formula; symmetry; case; method; volume [Å³ per atom]; lab value
WTaS4; P-3m1, no. 164; -; PBE+D3(BJ); 18.1; -
MnSnSe3; R3; +1% uniaxial strain along [0001]; MACE-MPA-0 (machine-learned potential); 25.0; -
YAuTi2O6; Pmn21, no. 31; -; SevenNet-0 (machine-learned potential); 12.4; -
Fe2TiO5; Cmcm, no. 63; biaxial ε∥ = +3%, (100) plane; rigid-ion Morse (force field); 11.4; unstrained Fe2TiO5 (Cmcm): volume 11.32 Å³/atom (diffraction)
GeSi5N8; Pm; +1% uniaxial strain along [100]; PET-OMat-S (machine-learned potential); 11.0; -
ZrPtS2Se2; P3m1, no. 156; -; PBE+D3(BJ); 21.8; -
InAlO3; R3m, no. 160; uniaxial strain ε = +1.6% along [0001]; DFT-LDA; 10.8; -
Co4HfZrSi4; Cmmm, no. 65; -; SevenNet-0 (machine-learned potential); 13.5; -
cubic ZrO2; -; -; MS2; 11.0; volume 11.34 Å³/atom (diffraction)
CaGa2; P63/mmc, no. 194; under 2 GPa pressure; DFT (PBEsol); 19.7; -
Sn4S3Se4Te; P3m1; -; optB88-vdW; 26.4; -
BaPtSi3; I4mm, no. 107; uniaxial strain ε = -0.5% along [001]; RPBE; 20.4; -
Rb2NiTe2; Immm, no. 71; uniaxial strain ε = -2% along [010]; DFT (PBE); 34.5; -
bcc Fe; -; -; DFT (PBE); 11.5; volume 11.76 Å³/atom (298 K, diffraction)
LiIr; P-6m2, no. 187; -; DFT (PBEsol); 13.2; volume 13.36 Å³/atom (diffraction)
NaLaS2; I41/amd, no. 141; relaxed from Fdd2; SevenNet-0+D3(BJ) (machine-learned potential); 24.4; -
SrAl2Si2; P-3m1; at 1.5 GPa; PBE+D3; 21.7; -
ZrRuC; P-62m, no. 189; -; DFT (PBE); 12.7; -
SnSiO4; P63, no. 173; -; PET-OMat-S (machine-learned potential); 19.8; -
W3MoO12; Pmmm; -0.5% uniaxial strain along [100]; DFT (PBE); 13.9; -
B3 TiC; -; -; DFT (PBE); 13.2; TiC (Fm-3m): volume 10.13 Å³/atom (diffraction)
MnFeO2; I41/amd, no. 141; -; DFT (PBE); 10.5; -
Si8C7Ge; P3m1, no. 156; under 1 GPa pressure; rev-vdW-DF2; 11.8; -
Sb2Te3; Pnma, no. 62; biaxial ε∥ = +3%, (100) plane; PBE+D3(BJ); 32.6; unstrained Sb2Te3 (R-3m): volume 31.97 Å³/atom (302 K, diffraction)